With GGA-PBE, we obtain for 2H-Ag a cell length a of 2.931 Å, a c-axis lattice parameter of 4.801 Å, a volumetric mass density of 10.03 g/cm^3, a nearest-neighbor distance averaged over all atoms of 2.931 Å and a minimum nearest-neighbour distance of 2.931 Å. As measured, Ag (P63/mmc) has a = 2.93, c = 4.79 Å (diffraction). As measured, Ag (Fm-3m) has a density of 10.5 g/cm³ (bulk). Calculations on In$_3$P$_2$As (P3m1) with GGA-PBEsol yield a cell length a of 4.198 Å and a c-axis lattice parameter of 10.29 Å. Calculations on Nb$_2$WMo$_2$ (C2/m) with GGA-PBEsol yield a cell length a of 13.14 Å, a b-axis lattice constant of 4.489 Å, a c-axis lattice parameter of 2.761 Å, a volumetric mass density of 11.56 g/cm^3, a nearest-neighbor distance averaged over all atoms of 2.719 Å and an interaxial angle β in the conventional cell of 98.07 deg. Calculations on Ta$_2$AsP (Imm2) (in-plane biaxial strain of -1%, (001)-oriented, i.e. {001} in the tetragonal setting) with GGA-PBE yield a cell length a of 3.346 Å, a b-axis lattice constant of 3.386 Å and a c-axis lattice parameter of 11.71 Å. With GGA-PBEsol, we obtain for Co$_\text{Fe}$ in filled skutterudite LaFe$_4$Sb$_{12}$ (12.5% Co doping) a cell length a of 9.048 Å, an average bond length at the dopant site (6 nearest neighbors) of 2.526 Å and a ΔV$_{atom}$/V$_{atom}$ of -0.179 %. Calculations on Nb$_\text{Hf}$ in HfTiO$_4$ (I$\bar{4}$m2) (1 of 5 replaced) with GGA-PBEsol yield a cell length a of 3.882 Å, a c-axis lattice parameter of 9.951 Å, an average bond length at the dopant site (6 nearest neighbors) of 1.977 Å and a ΔV$_{atom}$/V$_{atom}$ of -0.533 %. With GGA-PBEsol, we obtain for LaGa2 (P6/mmm) a cell length a of 4.273 Å and a c-axis lattice parameter of 4.379 Å. Measurements on it find a = 4.329 Å (hexagonal). With r²SCAN, we obtain for N$_\text{S}$ in Cd$_3$S$_2$Se (P$\bar{3}$m1) (1 of 8 replaced) a cell length a of 3.858 Å, a c-axis lattice parameter of 9.598 Å, an average bond length at the dopant site (6 nearest neighbors) of 2.415 Å and a ΔV$_{atom}$/V$_{atom}$ of -2.540 %. Calculations on a nanosheet of Pt$_2$SSe$_3$ with r²SCAN yield a cell length a of 3.659 Å, a b-axis lattice constant of 6.339 Å, a nearest-neighbor distance averaged over all atoms of 2.455 Å, a geometric thickness (center to center of the outermost atoms) of 2.710 Å and a Pt–neighbour distance averaged over the 6 closest atoms of 2.482 Å. With r²SCAN, we obtain for Ge$_\text{In}$ (site 1 of 2) in In$_2$Ga$_3$As$_5$ (Cm) (25% Ge doping) a cell length a of 13.65 Å, a b-axis lattice constant of 4.125 Å, a c-axis lattice parameter of 10.13 Å, an average bond length at the dopant site (4 nearest neighbors) of 2.522 Å and a ΔV$_{atom}$/V$_{atom}$ of -0.557 %. Calculations on InGaAlSb$_3$ (P3m1) with r²SCAN yield a cell length a of 4.450 Å and a c-axis lattice parameter of 10.90 Å. With GGA-PBEsol, we obtain for F$_\text{O}$ (next to 1 Ti) in tetragonal PbTiO$_3$ (P4mm) (1 of 18 replaced) a cell length a of 3.912 Å, a c-axis lattice parameter of 4.065 Å, a mean shortest interatomic distance from the doping site of 2.032 Å and a ΔV$_{atom}$/V$_{atom}$ of -1.635 %. Calculations on InGa$_3$O$_6$ (R3) with GGA-PBEsol yield a cell length a of 5.136 Å and a c-axis lattice parameter of 13.70 Å. With r²SCAN, we obtain for cubic Mg$_2$Si a cell length a of 6.338 Å. In experiments on Mg2Si (Fm-3m), a = 6.39 Å (fluorite, X-ray powder diffraction). Calculations on Ag$_\text{Pt}$ in Hf$_2$IrPtSi$_2$ (Pmc2$_1$) (1 of 4 replaced) with GGA-PBEsol yield a cell length a of 3.867 Å, a b-axis lattice constant of 7.476 Å, a c-axis lattice parameter of 6.510 Å, an average bond length at the dopant site (4 nearest neighbors) of 2.528 Å and a ΔV$_{atom}$/V$_{atom}$ of 0.575 %. Calculations on Al$_\text{Si}$ (site 3 of 3) in 6H-SiC (P6$_3$mc) (1 of 24 replaced) with GGA-PBE yield a cell length a of 3.099 Å, a c-axis lattice parameter of 15.25 Å, an average bond length at the dopant site (4 nearest neighbors) of 1.986 Å and a ΔV$_{atom}$/V$_{atom}$ of 0.675 %. Calculations on IrTe2 (P-3m1) with PBE+D3(BJ) yield a cell length a of 3.940 Å and a c-axis lattice parameter of 5.295 Å. Measurements on IrTe2 (P-3m1) find a = 3.932, c = 5.397 Å (trigonal 1T (CdI2-type), single crystal, 300 K, powder XRD). With GGA-PBE, we obtain for BaAgAs (P6$_3$/mmc) a cell length a of 4.662 Å and a c-axis lattice parameter of 9.084 Å. In experiments on it, a = 4.613, c = 8.896 Å (diffraction). Calculations on IrCo$_3$Ni$_2$ (P$\bar{3}$m1) with GGA-PBEsol yield a cell length a of 2.542 Å, a c-axis lattice parameter of 12.12 Å, a volumetric mass density of 11.91 g/cm^3, a nearest-neighbor distance averaged over all atoms of 2.464 Å and a minimum nearest-neighbour distance of 2.443 Å. With GGA-PBEsol, we obtain for S$_\text{P}$ in GaAlNP (P3m1) (1 of 9 replaced) a cell length a of 3.453 Å, a c-axis lattice parameter of 5.830 Å, an average bond length at the dopant site (4 nearest neighbors) of 2.329 Å and a ΔV$_{atom}$/V$_{atom}$ of 0.127 %. With GGA-PBE, we obtain for TaW3GeSi7 (Cm) a cell length a of 8.633 Å, a b-axis lattice constant of 3.252 Å and a c-axis lattice parameter of 12.64 Å. With r²SCAN, we obtain for a Sb_Se center (site 1 of 2) in Zn3SSeTe (P3m1) (1 in 6) a cell length a of 4.042 Å, a c-axis lattice parameter of 20.11 Å, an average bond length at the dopant site (4 nearest neighbors) of 2.547 Å and a ΔV$_{atom}$/V$_{atom}$ of 0.846 %. Calculations on Sb$_\text{Si}$ (next to 4 Si) in Si$_5$Ge$_3$ (P$\bar{4}$3m) (1 of 40 replaced) with GGA-PBE yield a cell length a of 5.580 Å, an average bond length at the dopant site (4 nearest neighbors) of 2.593 Å and a ΔV$_{atom}$/V$_{atom}$ of 0.783 %. Calculations on Cd substituting for In in InAl3N4 (P3m1) (1 in 4) with GGA-PBE yield a cell length a of 3.212 Å, a c-axis lattice parameter of 10.64 Å, an average bond length at the dopant site (4 nearest neighbors) of 2.183 Å and a ΔV$_{atom}$/V$_{atom}$ of -0.189 %. With GGA-PBEsol, we obtain for AgSn2 (I4/mmm) a cell length a of 3.215 Å, a c-axis lattice parameter of 13.22 Å, a volumetric mass density of 8.389 g/cm^3, a nearest-neighbor distance averaged over all atoms of 3.011 Å and a minimum nearest-neighbour distance of 3.011 Å. With GGA-PBEsol, we obtain for In$_3$PAs$_2$ (Imm2) a cell length a of 4.256 Å, a b-axis lattice constant of 12.77 Å and a c-axis lattice parameter of 6.012 Å. Calculations on Ti$_\text{Sb}$ in a sheet of Bi$_4$Sb$_2$Te$_9$ (1 of 4 replaced) with GGA-PBEsol yield a cell length a of 4.323 Å, a b-axis lattice constant of 11.35 Å, a geometric thickness (center to center of the outermost atoms) of 7.515 Å, an average bond length at the dopant site (6 nearest neighbors) of 2.826 Å and an areal strain based on area per atom of -0.252 %. With GGA-PBE, we obtain for Ga$_\text{Pb}$ in PbNi$_3$SnS$_2$ (R$\bar{3}$m) (1 of 4 replaced) a cell length a of 5.518 Å, a c-axis lattice parameter of 13.66 Å, an average bond length at the dopant site (6 nearest neighbors) of 2.612 Å and a ΔV$_{atom}$/V$_{atom}$ of -2.686 %. With GGA-PBEsol, we obtain for TiMo$_3$Ge$_8$ (Pm) a cell length a of 6.369 Å, a b-axis lattice constant of 3.416 Å, a c-axis lattice parameter of 8.647 Å, a volumetric mass density of 8.092 g/cm^3, a nearest-neighbor distance averaged over all atoms of 2.586 Å and an interaxial angle β in the conventional cell of 90.06 deg. With GGA-PBEsol, we obtain for Sb$_\text{Ge}$ in GeSi$_3$ (R3m) (1 of 7 replaced) a cell length a of 3.891 Å, a c-axis lattice parameter of 19.14 Å, an average bond length at the dopant site (4 nearest neighbors) of 2.573 Å and a ΔV$_{atom}$/V$_{atom}$ of 1.361 %. Calculations on Al$_\text{Si}$ (site 1 of 5) in Ge$_7$Si$_5$ (R3) (1 of 10 replaced) with r²SCAN yield a cell length a of 6.793 Å, a c-axis lattice parameter of 19.58 Å, an average bond length at the dopant site (4 nearest neighbors) of 2.448 Å and a ΔV$_{atom}$/V$_{atom}$ of 0.971 %. With r²SCAN, we obtain for Pb substituting for Al in InGa2AlO6 (R3) (1 in 4) a cell length a of 5.156 Å, a c-axis lattice parameter of 13.69 Å, an average bond length at the dopant site (6 nearest neighbors) of 2.266 Å and a ΔV$_{atom}$/V$_{atom}$ of 3.718 %.